formula, symmetry, system, functional, remark, result, measured
Al1 B1 P2, Pmn2_1, uniaxial [001] strain of +2.4%, HSE06, -, calculated band gap 1.4 eV, -
OsAl2, I4/mmm, -, LAK, -, calculated E_g (direct) 1.649 eV, -
Hf3NbCN3, Pmm2, -, PBEsol, -, room-temperature resistivity 25 μΩ-cm, -
HfGeO4 (hafnium germanate), I4_1/amd, -, PBEsol, -, average electron effective mass 0.45 m₀, -
BiGaO3, R3c, -, PBEsol, without LO-TO splitting, highest phonon wavenumber at q = 0 (without LO–TO splitting) 661 cm^-1, -
Al2 Na2 S3 Te1, C2, -, MACE-MPA-0 (machine-learned potential), -, ΔE_f -1.1 eV atom⁻¹, -
Hf1 Pd1 Zn2, P4/mmm, -, N12, -, frequency of the lowest Γ-point optical mode (negative values denote imaginary frequencies) 83.90 cm^-1, -
Mo2 Nb1 Ta3 W2, Pmm2, -, PET-OMat-S (machine-learned potential), without LO-TO splitting, highest phonon wavenumber at q = 0 (without LO–TO splitting) 240 cm^-1, -
Be1 Mg3 N2 O1, P4/mmm, -, MS1, -, calculated E_g (direct) 1.775 eV, -
Hg1 Pb3 Te4, R3m, -, LDA, doubtful: it includes the strain energy of another functional's geometry, ΔE_f 0.0 eV atom⁻¹, -
Au2 Ga1 Sn1 Sr1, I-4m2, -, LDA, -, mean density of states in a window of roughly ±0.2 eV centred on E_F 0.426 states/eV per atom, -
pyrochlore Lu2V2O7, -, -, AM05, -, magnetic moment per atom 0.2 μ_B/atom, "net moment = 0.176 μB/atom (at 5 K, by magnetisation measurements, on a polycrystal)"
Cu2 Mg1 Ta1, Pmmm, -, r2SCAN, -, K_0 118 GPa, -
Ag1 Ga2 Li1 S4, I-42m, -1.2% (001) biaxial strain, HISS, without LO-TO splitting, highest phonon wavenumber at q = 0 (without LO–TO splitting) 395 cm^-1, -
ZrRuTe, F-43m, "+2.4% uniaxial strain along [111], other dimensions held", HSE06, -, calculated band gap 1.7 eV, -
Hg1 Pd1 Ta1, P4/nmm, at the lattice parameters of HgHfPd, PBEsol, -, frequency of the lowest Γ-point optical mode (negative values denote imaginary frequencies) 40.05 cm^-1, -